Computed values

At the r²SCAN level, Sc2Rh5CuB2 (space group P4/mbm) shows an atomic volume of 12.9 A^3/atom.
According to r2SCAN+rVV10, Br6HgRb2Tl2 (space group C2/m) has an atomic volume of 36.9 A^3/atom.
At the r2SCAN+rVV10 level, PbHfCl6 (space group P-31c) shows an atomic volume of 30.0 A^3/atom.
At the r2SCAN+rVV10 level, DyPr3S8Tl4 (space group R-3m) shows an atomic volume of 27.5 A^3/atom.
At the r²SCAN level, Cu4InPd5 (space group P4/mmm) shows an atomic volume of 14.0 A^3/atom.
According to r²SCAN, CuDy3GeSe7 (space group P63) has an atomic volume of 23.3 A^3/atom. When it is measured, the volume is 22.87 Å³/atom (153 K, diffraction).
According to r²SCAN, Al2Pd2Pt (space group Cmc21) has an atomic volume of 14.7 A^3/atom.
According to r2SCAN+rVV10, Cs3NpS8Tb3 (space group R-3m) has an atomic volume of 30.6 A^3/atom.
At the r²SCAN level, BaGaPd2 (space group Pmmn) shows an atomic volume of 23.6 A^3/atom.
At the r²SCAN level, AlPdTi6 (space group C2/m) shows an atomic volume of 16.5 A^3/atom.
According to r²SCAN, CsO6UV (space group P21/c) has an atomic volume of 17.6 A^3/atom. Experiment gives CsO6UV (P21/c) a volume of 17.31 Å³/atom (diffraction).
At the r2SCAN+rVV10 level, C20H26N4 (space group P-1) shows an atomic volume of 8.3 A^3/atom.
At the r²SCAN level, Ba2Pt4ZnAs3 (space group P-4m2) shows an atomic volume of 20.9 A^3/atom.
At the r²SCAN level, Y2FeSn4 (space group Amm2) shows an atomic volume of 24.4 A^3/atom.
According to r2SCAN+rVV10, Gd4Se4Te3 (space group C2/m) has an atomic volume of 30.4 A^3/atom.
According to r²SCAN, CoPd2Pt6 (space group P-6m2) has an atomic volume of 15.0 A^3/atom.
At the r²SCAN level, LiTa2Ru3 (space group P4/mmm) shows an atomic volume of 14.7 A^3/atom.
At the r²SCAN level, AlAs2BaLi (space group C2/m) shows an atomic volume of 24.2 A^3/atom.
According to r²SCAN, AsGeNi14 (space group P4/mmm) has an atomic volume of 10.9 A^3/atom.
According to r²SCAN, AlAuCaIn (space group C2/m) has an atomic volume of 21.7 A^3/atom.
According to r2SCAN+rVV10, Li3S2Se2V (space group Cmm2) has an atomic volume of 26.6 A^3/atom.
According to r²SCAN, Pd2RhSb6 (space group P-31m) has an atomic volume of 23.5 A^3/atom.
At the r²SCAN level, Hf2Pd9Sb (space group P4/mmm) shows an atomic volume of 15.9 A^3/atom.
According to r²SCAN, Sc2PdAg (space group Fm-3m) has an atomic volume of 18.8 A^3/atom.